1. rhombohedral uranium tetrafluoride oxide (R3m), Cl incorporated on the F sublattice (site 3 of 3), 1 out of 24: DFT (PBEsol) c-axis lattice parameter 5.996 Å, ⟨d⟩ from the doped site to its 2 NNs 2.702 Å, per-atom volume change ΔV/V0 4.026 %
2. RbLaS2 (R-3m): DFT (PBEsol) computed maximum gap around the Fermi energy 2.502 eV, computed energy of the lowest unoccupied state relative to the highest occupied state 2.502 eV; vs experiment: RbLaS2 (R-3m): band gap = 3.84 eV (doped, band edge in photoluminescence excitation)
3. tetragonal LaRuGe (P4/nmm): DFT (PBEsol) D(E) averaged from about 0.2 eV below to about 0.2 eV above EF 0.768 states/eV per atom
4. (100) orthorhombic Ba3Al2Sn2 surface (Immm), 6.9 Å thick film: DFT (PBEsol) D(E) averaged from about 0.2 eV below to about 0.2 eV above EF 0.707 states/eV per atom